Calculated properties

BEEF-vdW predicts that Co3Rh3Ir3V2Ta in P-1 has an atomic volume of 13.5 Å3/atom.

AM05 predicts that Ta3Zr3GaBi2 in P-62m (remark: doubtful: the cell's symmetry or starting geometry may have kept it from a lower structure) has an atomic volume of 20.4 Å3/atom.

MACE-MPA-0 (machine-learned potential) gives TaB (tantalum boride) in P2_1/m an atomic volume of 11.3 Å3/atom. Experimentally, TaB (Cmcm) has a volume of 11.21 Å³/atom (diffraction).

PET-OMAD-S+D3(BJ) (machine-learned potential) predicts that InAlSe3 (indium aluminum selenide) in R3m has an atomic volume of 23.8 Å3/atom.

PET-OMAD-S (machine-learned potential) predicts that Hf3Nb3Pd4Al6 intermetallic in Amm2 has an atomic volume of 17.2 Å3/atom.

PBEsol predicts that GaAlP2Te4Se4 in P1 has an atomic volume of 28.2 Å3/atom.

optPBE-vdW gives Sc2SbSe in C2/m an atomic volume of 23.2 Å3/atom.

r²SCAN predicts that BaMgSi in Pnma has an atomic volume of 27.8 Å3/atom. Measurements on BaMgSi (P4/nmm) find a volume of 27.88 Å³/atom (diffraction).

SevenNet-0 (machine-learned potential) gives AgPtPdIrO6 in R3 an atomic volume of 12.0 Å3/atom.

r²SCAN+D3(BJ) predicts that VCu2Se2S2 in Cmm2 has an atomic volume of 21.5 Å3/atom.

PBEsol gives NbCo5PtAl intermetallic in Amm2 an atomic volume of 12.0 Å3/atom.

HSE06 predicts that Zr2N2Te in P-3m1 has an atomic volume of 16.5 Å3/atom.

r²SCANh gives WLi3O3F3 in R3 an atomic volume of 10.1 Å3/atom.

PBEsol gives AlIn4P2Sb3 in Cm an atomic volume of 29.4 Å3/atom.

LDA gives MoIr intermetallic in P4/mmm an atomic volume of 14.3 Å3/atom. When MoIr (Pmma) is measured, the volume is 14.64 Å³/atom (diffraction).

HSE06 predicts that PdSi (palladium silicide) in P4/nmm has an atomic volume of 14.1 Å3/atom. In experiments on PdSi (Pnma), the volume is 14.65 Å³/atom (diffraction).